| compound | space group | system | functional | remark | result | observed |
|---|---|---|---|---|---|---|
| MoSSe | - | sheet, -2% biaxial strain in its plane | Stillinger-Weber (force field) | - | lowest optical phonon at the zone centre (negative if imaginary) 134.8 cm⁻¹ | - |
| cubic lead(II) titanate | - | starting from the Pm-3m structure | LDA | - | volume 11.7 Å³ per atom | PbTiO3 (P4mm): volume 12.66 Å³/atom (90 K, diffraction) |
| CdCl2 | Pnnm | - | PBEsol | - | density 4.168 g/cm³; mean distance to the nearest neighbour 2.597 Å; lattice constant a 5.965 Å; lattice constant b 6.318 Å; lattice constant c 3.875 Å; mean distance from the Cd site to its 6 nearest neighbours 2.623 Å | CdCl2 (hexagonal, R-3m): density 4.05 g/cm³ |
| beta-cristobalite silicon(IV) oxide | Fd-3m | - | WC | - | calculated band gap 5.57 eV | SiO2 (P3221): optical gap 8.5 eV (the onset of absorption, not the exciton's peak, at 80 K, by optical absorption, on a single crystal) |
| HfNbSe$_{2}$Te$_{2}$ | P3m1 | - | PBE+D3(BJ) | - | density 7.627 g/cm³; mean distance to the nearest neighbour 2.698 Å; lattice constant a 3.626 Å; lattice constant c 13.09 Å; mean distance from the Hf site to its 6 nearest neighbours 2.765 Å | - |
| GeSi$_{4}$ | R-3m | - | PBE | - | calculated band gap 0.53 eV | Si0.8Ge0.2 (alloy, amorphous): optical gap 1.62 eV (film, hydrogenated (a-Si1-xGex:H), glow discharge) |
| Ag5PS4Cl2 | Amm2 | - | PET-OMAD-S (machine-learned potential) | - | volume 20.5 Å³ per atom | volume 21.53 Å³/atom (diffraction) |
| SiGe | P6$_{3}$/mmc | - | r2SCAN | - | bulk modulus 81 GPa | - |
| ZrTi2N3 | P2/m | -2.4% uniaxial strain along [010] | PBEsol | - | lattice constant a 5.341 Å; lattice constant b 2.997 Å; lattice constant c 7.572 Å; density 6.275 g/cm³; mean distance to the nearest neighbour 2.135 Å; shortest distance from Ti to its first shell of neighbours 2.086 Å | - |
| In8P5As3 | Pm | +1.6% uniaxial strain along [100] | PBE | - | energy relative to the unstrained cell 1.917 meV/atom; uniaxial stress, positive in tension 1.450 GPa | - |
| Cd$_{2}$SSe | P3m1 | - | PBE | - | volume 27.9 Å³ per atom | - |
| Si$_{3}$GeN$_{4}$SeO | P1 | ordering with P1 symmetry, 54% of pairs unlike | MACE-MPA-0 (machine-learned potential) | - | energy relative to the P1 order with 46% unlike pairs 55.83 meV/atom | - |
| TaNbC | P3m1 | -1.5% isotropic strain within the (11-20) plane | PBEsol | - | volume 13.4 Å³ per atom | - |
| NbVWSe8 | Cm | - | PBEsol | - | volume 29.4 Å³ per atom | - |
| 4H-SiC | P63mc | +1% biaxial strain in the (11-20) plane | PBE | - | calculated smallest direct gap 3.243 eV | unstrained SiC (3C, F-43m): smallest direct gap 6.0 eV (298 K) |
| Hf$_{6}$GaSn | P-6m2 | - | PBE | - | formation energy -0.22 eV per atom | - |
| Co$_{2}$Pt$_{2}$PdNi | C2/m | - | EAM (force field) | - | volume 12.9 Å³ per atom | - |
| InGa$_{3}$O$_{6}$ | R3 | -1.2% isotropic strain within the (0001) plane | PET-OMat-S (machine-learned potential) | - | volume 10.7 Å³ per atom | - |
| Mg4MnO5 | R-3m | -1.6% uniaxial strain along [0001] | MACE-MPA-0 (machine-learned potential) | - | volume 10.0 Å³ per atom | - |
| ZrPtGe | F-43m | - | LDA | - | hole mass (harmonic mean over directions) 0.364 m_e | - |
| Ni2BiVO6 | Cmcm | - | PBE+U | - | formation energy -1.76 eV per atom | - |
| MnTe (manganese monotelluride) | Cmc2$_{1}$ | ε = +1.5% along [010], all other strain components zero | PBEsol | - | mean distance to the nearest neighbour 2.669 Å; shortest distance from Te to its first shell of neighbours 2.669 Å; longest distance from Te to its first shell of neighbours 2.678 Å | - |
| SrV7O12 | R-3 | - | r2SCAN | - | magnetic moment 0.65 μB per atom | - |
| MgZnGeSiO6 | R3 | - | PBE | - | formation energy -2.13 eV per atom | - |
| InSb (indium monoantimonide) | Pmmn | uniaxial strain ε = -1% along [010] | PBE | - | volume 28.1 Å³ per atom | unstrained InSb (F-43m): volume 33.85 Å³/atom (diffraction) |
| Zr$_{3}$Mo$_{3}$GaSn | R3 | uniaxial strain ε = +1.5% along [1-100] | PBEsol | - | density of states within about 0.2 eV of the Fermi level 1.072 states/eV per atom; energy relative to the unstrained cell 0.862 meV/atom; uniaxial stress, positive in tension 1.765 GPa | - |
| Ta$_{2}$WRu$_{9}$ | P4/mmm | - | PBE | - | density of states within about 0.4 eV of the Fermi level 1.010 states/eV per atom | - |
| c-boron nitride | - | +1% isotropic strain within the (001) plane | GFN1-xTB (tight binding) | without LO-TO splitting | highest zone-center phonon 996 cm⁻¹ | unstrained BN (zinc blende (cubic), F-43m): highest zone-centre phonon 1056 cm⁻¹ (Raman scattering) |
| Ga$_{3}$Al$_{3}$N$_{4}$P$_{2}$ | Cm | - | PBEsol | - | shortest distance from Al to its first shell of neighbours 1.873 Å; longest distance from Al to its first shell of neighbours 2.003 Å | - |
| Zn$_{2}$STe | P3m1 | - | HSE06+D3(BJ) | - | calculated smallest direct gap 1.231 eV | - |
| Ti$_{3}$VSi$_{3}$Ge | Pm | - | PBE | - | formation energy -0.61 eV per atom | - |
| Ta$_{2}$Nb$_{3}$N$_{5}$ | C2/m | at 4 GPa | optB88-vdW | - | density of states within about 0.2 eV of the Fermi level 0.360 states/eV per atom | - |